Computed values

NbFeSe₂ in No. 156, double counting: fixed, kelvin: 600 by PBEsol+DMFT at 600 K with a fixed double counting, paramagnetic -> energy gap from paramagnetic DMFT 0.0 eV, DMFT mass renormalization 1.9, Sommerfeld coefficient γ per formula unit from DMFT 14.4 mJ/(mol K²), largest long-time local moment (z component, paramagnetic DMFT) 0.7 Bohr magnetons, maximum root-mean-square z component of the instantaneous local moment in DMFT 1.85 Bohr magnetons
Lu3TaO7 in C2221 by GW (G₀W₀@r2SCAN) -> theoretical E_g 5.62 eV
AuCsTeS₂ in No. 15 by r2SCAN+rVV10 -> enthalpy of formation -0.56 eV atom⁻¹
Mn2O3 in C2/c by r2SCAN+U -> volume 10.4 A^3/atom [experimental value: Mn2O3 (Ia-3): volume 10.48 Å³/atom (diffraction)]